First-principles data

formula, symmetry, case, functional, remark, calculated bandgap energy [eV], experimental value
rhombohedral ordered Si0.5Ge2.5N4, #166, -, PBEsol, -, 2.07, -
sinoite (Si2N2O), -, "(010) surface plane, slab thickness = 8.2 Å", LDA, -, 2.97, -
w-BN (10-10), #186, slab thickness = 4.4 Å, HSE06@PBE, -, 5.53, "bulk BN (hexagonal, P63/mmc): band gap = 6.4 eV (approximate)"
D0a TaNi3 (100), -, slab thickness = 4.3 Å, LDA, -, 0.00, -
Ga2AlPAs2, P3m1, "(11-20) surface, 10.0 Å film", PBE, -, 0.90, -
trigonal Cd2HgS2Se (11-20), #156, slab thickness = 4.3 Å, BLYP, -, 1.92, -
rhombohedral Na2H6SnO6, #148, -, PBE0@PBE, -, 5.94, -
Ge2STe, Cm, "(010) surface, 8.1 Å film", HSE06@PBE, -, 1.47, -
rhombohedral ordered InTe0.5Se0.5, #160, "nanosheet, 3 monolayers", PBE+D3(BJ), -, 0.50, -
ferroelectric LiNbO3 (11-20), -, slab thickness = 5.1 Å, AM05, -, 3.52, bulk LiNbO3 (R3c): band gap = 4.09 eV (UV absorption edge)
tetragonal YScN2 (110), #123, slab thickness = 11.8 Å, LDA, doubtful: the gap is so narrow that the bands may be crossed or inverted, 0.04, -
trigonal ZnSiN2 (11-20), #156, slab thickness = 7.6 Å, PBE, -, 1.10, -
trigonal ordered Mg0.5Zn0.5Se (11-20), #156, slab thickness = 6.1 Å, PBEsol, -, 2.50, -
PdPtSbBi, P3m1, "(11-20) surface, 8.4 Å film", BLYP, -, 0.00, -
orthorhombic ordered Cd0.2Zn0.8S0.2Se0.8 (100), #44, slab thickness = 6.1 Å, HSE06@PBE, -, 2.75, -
tetragonal TiIn, #123, -, PBE+rVV10L, -, 0.00, -
orthorhombic ordered TiSn0.5Ge0.5O4, #71, -, HSE06, -, 3.21, -
antiperovskite Sr3NSb, -, -, r2SCAN, -, 0.54, "band gap = 1.15 eV (powder, diffuse reflectance)"
SiO2, P21, "(100) surface, 13.1 Å film", PBE0@PBE, -, 4.23, "bulk SiO2 (amorphous, fused silica): band gap = 9.0 eV (298 K)"
ZB InP (110), -, slab thickness = 22.9 Å, HSE06@PBE, -, 1.57, bulk InP (F-43m): band gap = 1.35 eV (300 K)
Si4Ge3Sn, Pm, -, HSEsol, "doubtful: the step to a band edge, which was taken from another method's bands, may not hold here", 0.35, -
monoclinic ordered Sn0.5Ge0.5Se, #11, -, GLLB-SC, -, 1.07, -
monoclinic ordered In0.5Al0.25Ga0.25S0.5Se0.5, #6, -, PBE+rVV10L, -, 0.96, -
monoclinic In2Ge2O7 (110), -, slab thickness = 16.0 Å, LDA, -, 1.26, bulk In2Ge2O7 (C2/m): band gap = 4.43 eV
rhombohedral C, #166, "nanosheet, 3 monolayers", SCC-DFTB+LJ (tight binding), -, 0.00, "C (graphene): band gap = 0.0 eV (monolayer, large-area graphene, zero-gap)"
CuPt-ordered In0.5Al0.5P, -, -, PBEsol, -, 1.27, "In0.5Al0.5P (alloy, F-43m): smallest direct gap = 2.69 eV (film, 5 K)"
rhombohedral ScIn3O6, #146, -, rSCAN, -, 2.93, -
monoclinic GeHfSiN4, #11, -, HSE06, -, 3.42, -
rhombohedral ordered Na0.5Li0.5Ta0.5Nb0.5O3, #146, -, HSE06@PBE, -, 5.24, -
α-LiAlO2 (11-20), -, slab thickness = 9.8 Å, PBEsol, -, 3.53, -
GaAl3O6, R-3, "(11-20) surface, 9.8 Å film", PBEsol, -, 3.46, "GaAl3O6 (alloy, R-3c): band gap = 7.88 eV (film, XPS energy-loss onset)"
hexagonal WRh3 (0001), #194, slab thickness = 6.5 Å, PBE, -, 0.00, -